Compound  Space group  Theory  Volume [Å³ per atom]  measured
hexagonal ScMnGe  P6̄2m, #189  r²SCAN  17.3  -
orthorhombic LiBaGe₂  Pnma, #62  r²SCAN  25.7  -
Cu2TcI6  R-3  r2SCAN+rVV10  31.7  -
PbFe(BO3)2  R-3  r2SCAN+U  10.8  -
Cs3Rb2PuF9  P-3m1  r²SCAN  25.3  -
Na2BaHfF8  P2/m  r²SCAN  15.7  -
orthorhombic ErPdGa₂  Cmcm, #63  r²SCAN  17.9  -
rhombohedral Mg₂Al₃Sn  R3̄m, #166  r²SCAN  20.5  -
Cu2FeCl6  P-1  r2SCAN+U+rVV10  24.1  -
rhombohedral Y₈Si₃PS₄  R3̄m, #166  r²SCAN  23.1  -
LaCu3Si  I4mm  r²SCAN  17.1  -
rhombohedral Cs₁₃Rb  R3̄, #148  r²SCAN  122.0  -
Rb3Nd2SmO6  C2/m  r²SCAN  18.6  -
Cr2FeAl  Immm  r²SCAN  12.4  -
monoclinic Rb₃BrClF  P2₁/m, #11  r2SCAN+rVV10  32.3  -
trigonal HoYCBr₂  P3m1, #156  r2SCAN+rVV10  23.4  -
monoclinic Sr₂Pd₂Al  C2/c, #15  r²SCAN  24.4  Sr2Pd2Al (Fdd2): volume = 24.52 Å³/atom (293 K, diffraction)
tetragonal ErMn₁₂  I4̄m2, #119  r²SCAN  15.8  ErMn12 (I4/mmm): volume = 13.30 Å³/atom (diffraction)
orthorhombic LaRu₂CP  Cmcm, #63  r²SCAN  15.6  -
triclinic CoS₆F₂  P1̄, #2  r2SCAN+rVV10  17.9  -
monoclinic Yb₃Cu₃(TeO₃)₄Cl₆  P2/c, #13  r2SCAN+rVV10  16.5  -
MgHf2ZrN4  Imma  r²SCAN  11.5  -
cubic Ba₂AlOsO₆  Fm3̄m, #225  r²SCAN  12.4  -
rhombohedral CdAt₂  R3̄m, #166  r2SCAN+rVV10  38.7  -
Mg2Ir12Si7  P-6  r²SCAN  14.6  -
C5H11CuN3O3  P-1  r2SCAN+rVV10  8.3  volume = 9.16 Å³/atom (298 K, diffraction)
cubic Sc₂NiAg  Fm3̄m, #225  r²SCAN  17.8  -
tetragonal Sc₅Cu₄Al  P4/mmm, #123  r²SCAN  17.4  -
orthorhombic Tl₂AgNbS₄  Fddd, #70  r2SCAN+rVV10  26.6  -
Ti2FeNi  P4/mmm  r²SCAN  13.3  -
orthorhombic C₇H₁₀ClN  Pca2₁, #29  r2SCAN+rVV10  9.2  -
Na2CuHgCl6  P1  r2SCAN+rVV10  23.7  -